First-principles data

| crystal | space group | system | experiment | theory | remark | result |
|---|---|---|---|---|---|---|
| rhombohedral Sn₂LaTaO₆ | R3̄ | - | - | MACE-MPA-0+D3(BJ) (machine-learned potential) | - | E_f -2.51 eV atom⁻¹ |
| orthorhombic ordered W₀.₂₅Mo₀.₇₅Te₂ | Pmm2 | +1.6% biaxial strain in (010), no Poisson relaxation | - | TASK | - | mh* (harmonic average over directions) 1.140 m_0 |
| monoclinic Cs₃Bi₇Se₁₂ | Cm | +2% strain applied along the [100] axis | - | PET-OMat-S+D3(BJ) (machine-learned potential) | - | strain-induced change in total energy 1.236 meV per atom; axial stress under uniaxial loading (tensile positive) 0.590 GPa |
| GeSb₂STe₃ | - | 2D slab, +1.5% in-plane uniaxial strain perpendicular to the shortest lattice vector | - | r²SCAN | doubtful | E_vac − E_CBM 4.57 eV |
| Nd3Mn4Cu4 | Cmcm | - | - | GGA-PBE | - | volume 19.1 Å^3/atom |
| rhombohedral ordered In₁.₅Al₀.₅O₃ | R3 | - | - | GGA-PBE | - | E_f -1.83 eV atom⁻¹ |
| orthorhombic WCoSi | Amm2 | -0.8% strain applied along the [010] axis | - | GGA-PBEsol | - | near-Fermi-level density of states (DOS, window half-width ≈ 0.4 eV) 0.598 states/eV per atom |
| orthorhombic ordered Cs₀.₇₅Rb₀.₂₅Cl | Cmmm | - | - | HSE06@PBE | - | calculated min. direct gap 6.241 eV |
| cubic BaTiO₃ | Pm3̄m | under biaxial strain of +1% in the (001) plane | - | PET-OMat-S (machine-learned potential) | - | strain-induced change in total energy 2.386 meV per atom; average in-plane normal stress (+ tensile, − compressive) 2.862 GPa |
| zinc-blende GaBi | F4̄3m | - | - | GGA-PBE | without LO-TO splitting | highest optical phonon frequency at Γ 172 cm^-1 |
| monoclinic ordered FeGa₁.₅Al₁.₅ | P2/m | under biaxial strain of +1% in the (001) plane | - | GGA-PBE | - | d_max from Fe to its first coordination shell 2.779 Å; lattice strain Δd/d0 of the (001) planes -0.682 % |
| orthorhombic GeSi₂O₆ | C222 | - | - | HSEsol | - | calculated Eg 6.34 eV |
| Ge4S2SeTe | Pm | +3% biaxial strain in the (001) plane | - | LDA | - | volume 22.2 Å^3/atom |
| CuAu-ordered In₀.₅Ga₀.₅Sb | - | - | - | GGA-PBEsol | doubtful: the run may have ended in a false, metastable or unconverged electronic or spin state | arithmetic mean of the Voigt and Reuss shear moduli 22.59 GPa; Young's modulus E in the Hill approximation 58.35 GPa; elastic stiffness c11 76.87 GPa; elastic stiffness c12 27.33 GPa; Voigt-Reuss-Hill Poisson ratio ν_VRH 0.292; calculated Vickers hardness (empirical relation) 3.411 GPa |
| HfZrMo4N6 | P312 | +0.5% biaxial strain in the (0001) plane | - | GGA-PBEsol | - | calculated Eg 0.00 eV |
| orthorhombic Na₂NiO₂ | Immm | - | - | GGA-PBE | - | E_f -1.20 eV atom⁻¹ |
| orthorhombic CaCdS₂O₈ | Amm2 | -1.2% strain applied along the [100] axis | - | LDA | doubtful | mh* (harmonic average over directions) 2.916 m_0 |
| FeTaS4 | P-6m2 | - | - | rev-vdW-DF2 | - | a 3.247 Å; c-axis lattice parameter 11.64 Å; ρ 5.704 g/cm³; mean nearest-neighbour distance 2.376 Å |
| monoclinic ZrMoSi₄ | P2 | - | - | r²SCAN | - | a 4.816 Å; lattice constant b 6.623 Å; c-axis lattice parameter 8.379 Å; ρ 5.583 g/cm³; mean nearest-neighbour distance 2.564 Å; interaxial angle β in the conventional cell 90.82 deg |
| Ruddlesden-Popper Sr2SnO4 | I4/mmm | -1% biaxial strain in the (001) plane | unstrained Sr2SnO4 (Cmce): optical gap 4.6 eV (roughly, at an unstated temperature, by optical absorption) | HSE06@PBE | - | calculated Eg 4.61 eV |
| cubic NaAgO | F4̄3m | +2% biaxial strain in (001), no Poisson relaxation | - | GGA-PBEsol | - | calculated Eg 0.00 eV |
| monoclinic ordered Ga₀.₅ScAl₀.₅BN₃ | Cm | +2% [100] uniaxial strain, lateral dimensions fixed | - | GGA-PBE | - | calculated min. direct gap 2.214 eV |
| monoclinic Ag₅NiSn₂ | Pm | under biaxial strain of +1.2% in the (100) plane | - | PET-OMat-S (machine-learned potential) | - | volume 18.6 Å^3/atom |
| trigonal AlYO₃ | P3m1 | - | AlYO3 (perovskite, Pnma): formation enthalpy -1813.4 kJ/mol (298 K) | MS2 | doubtful: it includes the strain energy of another functional's geometry | E_f -3.20 eV atom⁻¹ |